Simulation summary

Task: estimate the DFT (LDA) result for cadmium gallium telluride in No. 166.
Answer: atomic volume 30.4 Å³/atom
Measurements on CdGa2Te4 (I-4) find a volume of 31.32 Å³/atom (diffraction).

Q: What does DFT-PBEsol give for Mg2Zn3S3Te2 in R3m (+2% uniaxial strain along [1-100])?
A: The atomic volume is 24.2 Å³/atom.

Task: estimate the WC result for ZnPdRhAl in No. 216.
Answer: atomic volume 13.6 Å³/atom

Task: estimate the r2SCAN+rVV10 result for Al<sub>6</sub>MoZr in No. 123.
Answer: atomic volume 15.9 Å³/atom

Q: What does MACE-MPA-0 (machine-learned potential) give for Ba2TiNbO6 in Fm-3m (at 6 GPa)?
A: The atomic volume is 13.3 Å³/atom.

Q: What does DFT-HSE06 give for Au<sub>2</sub>AgPd<sub>6</sub>Lu<sub>3</sub> in No. 12?
A: The atomic volume is 17.4 Å³/atom.

Task: estimate the DFT-PBEsol result for Al<sub>3</sub>Cd<sub>3</sub>Sb<sub>3</sub>SO<sub>2</sub> in No. 8.
Answer: atomic volume 23.5 Å³/atom

Task: estimate the DFT (LDA) result for Hg<sub>3</sub>MgSeTe<sub>3</sub> in No. 160.
Answer: atomic volume 32.1 Å³/atom

Task: estimate the DFT-r2SCAN result for CuLa<sub>2</sub> in No. 164.
Answer: atomic volume 30.1 Å³/atom

Task: estimate the DFT-r2SCAN result for CdAgNaSiS<sub>2</sub>Se<sub>2</sub> in No. 1.
Answer: atomic volume 24.6 Å³/atom

Q: What does vdW-DF3-opt2 give for AlPdF<sub>6</sub> in No. 12?
A: The atomic volume is 12.2 Å³/atom.

Task: estimate the DFT-r2SCAN result for Be<sub>4</sub>Hg<sub>2</sub>S<sub>3</sub>Se<sub>3</sub> in No. 156.
Answer: atomic volume 19.3 Å³/atom